First-principles data

BaSr2La2YTe6 in R-3m by r²SCAN+rVV10 -> formation energy -1.86 eV per atom
BiTeI in P3m1 by rev-vdW-DF2 -> formation energy -0.35 eV per atom [experimental value: formation enthalpy -82.58 kJ/mol (298 K, EMF data of Aliev and Babanly 2008)]